Calculated properties

ScAl2CNO (R-3m), +1.5% uniaxial strain along [11-20] by r2SCAN+rVV10 => V/N 11.2 Å3/atom
Sn<sub>2</sub>PtSrSi (I4mm) by PET-OMat-S (machine-learned potential) => elastic stiffness coefficient c<sub>44</sub> 33.54 GPa, Poisson's ratio (Voigt–Reuss–Hill average) 0.331, longitudinal acoustic velocity (polycrystalline average) 3.680 km s⁻¹, S-wave velocity of the polycrystalline material 1.850 km s⁻¹, elastic Debye temperature θ<sub>D</sub> 214.5 K
ordered IrPTe<sub>0.25</sub>S<sub>0.75</sub> (R3) by r2SCAN+D3(BJ)-ATM => V/N 16.0 Å3/atom
InBiBa<sub>2</sub>S<sub>5</sub> (Cmc2<sub>1</sub>) by SG4 => V/N 26.3 Å3/atom [experiment: volume 27.36 Å³/atom (293 K, diffraction)]